Calculations on In3PSb2 in Imm2 with DFT-PBEsol yield a cell parameter a of 4.443 Å, a b of 13.34 Å, a c-axis lattice parameter of 6.271 Å, a mass density of 5.531 g/cc, an average distance from each atom to its closest neighbor of 2.636 Å and a smallest interatomic separation of 2.545 Å. Calculations on H4PF in P6_3mc with DFT-PBEsol (remark: doubtful) yield a cell parameter a of 5.746 Å and a c-axis lattice parameter of 9.276 Å. With DFT-r2SCAN, we obtain for ZB gallium arsenide a cell parameter a of 5.665 Å, a mass density of 5.286 g/cc, an average distance from each atom to its closest neighbor of 2.453 Å and an average distance from Ga to its 4 nearest neighbors of 2.453 Å. When it is measured, a = 5.65 Å (300 K) and the density is 5.32 g/cm³ (cubic, 298 K). With DFT-PBEsol, we obtain for WMoN in R3m a cell parameter a of 2.875 Å, a c-axis lattice parameter of 14.91 Å, a mass density of 13.71 g/cc, an average distance from each atom to its closest neighbor of 2.141 Å and a smallest interatomic separation of 2.141 Å. Calculations on Sc_Zr in barium zirconate in I4/mcm (1 in 6) with DFT-PBE yield a cell parameter a of 5.974 Å, a c-axis lattice parameter of 8.459 Å, a mean dopant–neighbour distance over the 6 closest atoms of 2.126 Å and a ΔV_atom/V_atom of 0.053 %. Calculations on Ti3CN2 in C2/m with DFT-r2SCAN yield a cell parameter a of 9.540 Å, a b of 4.266 Å, a c-axis lattice parameter of 6.044 Å, a mass density of 5.224 g/cc, an average distance from each atom to its closest neighbor of 2.117 Å and a cell angle beta (conventional cell) of 108.4 °. With DFT-PBE, we obtain for ordered In0.2Ga0.8P0.4As0.6 in R3m a cell parameter a of 4.056 Å and a c-axis lattice parameter of 49.87 Å. Calculations on Bi_Sn (next to 6 Se) in ordered SnS0.5Se1.5 in P3m1 (5.56% Bi) with PBE+D3(BJ) yield a cell parameter a of 3.811 Å, a c-axis lattice parameter of 11.88 Å, a mean dopant–neighbour distance over the 6 closest atoms of 2.843 Å and a ΔV_atom/V_atom of 0.506 %. With DFT-PBE, we obtain for Pb_Ga (site 2 of 3) in ordered In0.375Ga0.375Al0.25As in P3m1 (1 in 9) a cell parameter a of 4.200 Å, a c-axis lattice parameter of 27.54 Å, a mean dopant–neighbour distance over the 4 closest atoms of 2.790 Å and a ΔV_atom/V_atom of 1.630 %. With DFT-PBE, we obtain for Li in Im-3m a cell parameter a of 3.430 Å. As measured, it has a = 3.491 Å. With PBE+D3(BJ), we obtain for Ta_Sn (site 2 of 4) in ordered SnS1.25Se0.75 in P3m1 (25% Ta) a cell parameter a of 3.648 Å, a c-axis lattice parameter of 23.79 Å, a mean dopant–neighbour distance over the 6 closest atoms of 2.529 Å and a ΔV_atom/V_atom of -3.768 %. Calculations on AlGa2NAs2 in I-4m2 with DFT-PBEsol yield a cell parameter a of 3.744 Å, a c-axis lattice parameter of 15.76 Å, a mass density of 4.966 g/cc, an average distance from each atom to its closest neighbor of 2.247 Å and a smallest interatomic separation of 2.097 Å. With DFT-r2SCAN, we obtain for Sr substituting for La in LaB6 in Pm-3m (1 in 8) a cell parameter a of 4.156 Å, a mean dopant–neighbour distance over the 24 closest atoms of 3.056 Å and a ΔV_atom/V_atom of 0.265 %. With DFT-PBE, we obtain for NiCoSi2 in Pmn2_1 a cell parameter a of 3.159 Å, a b of 5.221 Å, a c-axis lattice parameter of 5.801 Å, a mass density of 6.032 g/cc, an average distance from each atom to its closest neighbor of 2.278 Å and a smallest interatomic separation of 2.264 Å. Calculations on ordered In0.5Ga0.5Bi in R3m with DFT (LDA) yield a cell parameter a of 4.564 Å and a c-axis lattice parameter of 22.46 Å. With DFT-PBEsol, we obtain for Cl_O in Ni3O4 in I4_1/amd (1 in 16) (remark: doubtful) a cell parameter a of 5.745 Å, a c-axis lattice parameter of 8.137 Å, a mean dopant–neighbour distance over the 4 closest atoms of 2.240 Å and a ΔV_atom/V_atom of 3.768 %. With PBE+D3(BJ), we obtain for Cd substituting for Ga (site 4 of 4) in Ga2TeSe in P3m1 (1 in 16) a cell parameter a of 3.944 Å, a c-axis lattice parameter of 16.08 Å, a mean dopant–neighbour distance over the 4 closest atoms of 2.713 Å and a ΔV_atom/V_atom of -0.386 %. Calculations on Ta substituting for Zr in Pb2ZrTiO6 in I4mm (1 in 4) with DFT-PBEsol yield a cell parameter a of 5.669 Å, a c-axis lattice parameter of 8.225 Å, a mean dopant–neighbour distance over the 6 closest atoms of 2.015 Å and a ΔV_atom/V_atom of -0.860 %. Calculations on D022 Pd3Ta in I4/mmm with DFT-PBE yield a cell parameter a of 3.926 Å, a c-axis lattice parameter of 8.062 Å, a mass density of 13.37 g/cc, an average distance from each atom to its closest neighbor of 2.776 Å and a smallest interatomic separation of 2.776 Å. Experiment gives it a = 3.88, c = 7.978 Å (diffraction). With DFT-PBEsol, we obtain for Sn_Sb in ordered In0.5Al0.5Sb in P-4m2 (under -2.25% of biaxial strain in the (001) plane, 12.5% Sn) a cell parameter a of 4.372 Å, a c-axis lattice parameter of 6.545 Å, a mean dopant–neighbour distance over the 4 closest atoms of 2.701 Å and a ΔV_atom/V_atom of 0.786 %. Calculations on SiGe2C in P-4m2 with DFT-PBEsol yield a cell parameter a of 3.566 Å, a c-axis lattice parameter of 5.161 Å, a mass density of 4.691 g/cc, an average distance from each atom to its closest neighbor of 2.146 Å, an average distance from Ge to its 2 nearest neighbors of 2.085 Å and an average distance from Si to its 2 nearest neighbors of 2.329 Å. With PBE+D3(BJ), we obtain for ordered ZrS1.5Se0.5 in P-3m1 a cell parameter a of 3.661 Å and a c-axis lattice parameter of 23.20 Å. With DFT-PBE, we obtain for wurtzite CdSe in P63mc a cell parameter a of 4.388 Å and a c-axis lattice parameter of 7.160 Å. Experimentally, it has a = 4.3, c = 7.01 Å (wurtzite, 300 K). With DFT-PBE, we obtain for C15 Fe2Sc a cell parameter a of 6.972 Å. Experiment gives it a = 7.039 Å (diffraction). Calculations on Sb substituting for Ge (6-fold site) in Sn2Ge3SiN8 in Cm (1 in 6) with DFT-PBEsol yield a cell parameter a of 10.33 Å, a b of 6.020 Å, a c-axis lattice parameter of 6.066 Å, a mean dopant–neighbour distance over the 6 closest atoms of 2.098 Å and a ΔV_atom/V_atom of 3.707 %. Calculations on BaSi6N8 in Imm2 with DFT-r2SCAN yield a cell parameter a of 7.935 Å, a b of 9.354 Å and a c-axis lattice parameter of 4.840 Å. Experimentally, BaSi6N8 (Imm2) has a = 7.932, b = 9.344, c = 4.836 Å (powder X-ray diffraction, on the paper's own axes). With DFT (LDA), we obtain for Sn_Si (next to 4 Al, 2 In and 3 Mg) in Al2InMgSi2 in Pmn2_1 (1 in 8) a cell parameter a of 4.027 Å, a b of 7.360 Å, a c-axis lattice parameter of 7.624 Å, a mean dopant–neighbour distance over the 9 closest atoms of 2.916 Å and a ΔV_atom/V_atom of 3.111 %. With DFT-r2SCAN, we obtain for Hf_Zr in Zr2N in P4_2/mnm (1 in 16) a cell parameter a of 5.409 Å, a c-axis lattice parameter of 3.301 Å, a mean dopant–neighbour distance over the 3 closest atoms of 2.232 Å and a ΔV_atom/V_atom of -0.352 %. Calculations on Mg_Zn in IGZO in R3m (1 in 4) with DFT-PBE yield a cell parameter a of 3.366 Å, a c-axis lattice parameter of 26.02 Å, a mean dopant–neighbour distance over the 4 closest atoms of 2.013 Å and a ΔV_atom/V_atom of -0.185 %. With DFT-PBE, we obtain for Hf_Ti (site 2 of 2) in NiCoTi2Si2 in Pmn2_1 (12.5% Hf) a cell parameter a of 3.687 Å, a b of 6.188 Å, a c-axis lattice parameter of 7.001 Å, a mean dopant–neighbour distance over the 11 closest atoms of 2.763 Å and a ΔV_atom/V_atom of 1.478 %. Calculations on Ga_Co (site 4 of 4) in NiCo4Fe in P3m1 (under +1% of biaxial strain in the (0001) plane, 6.25% Ga) with DFT-PBEsol yield a cell parameter a of 2.490 Å, a c-axis lattice parameter of 11.98 Å, a mean dopant–neighbour distance over the 12 closest atoms of 2.488 Å and a ΔV_atom/V_atom of 0.522 %. Calculations on F_N in NbTaCN in P3m1 (under -2.4% of biaxial strain in the (0001) plane (on the ordered crystal's own axes), 25% F) with DFT-PBE yield a cell parameter a of 3.189 Å, a c-axis lattice parameter of 6.171 Å, a mean dopant–neighbour distance over the 4 closest atoms of 2.440 Å and a ΔV_atom/V_atom of 2.217 %.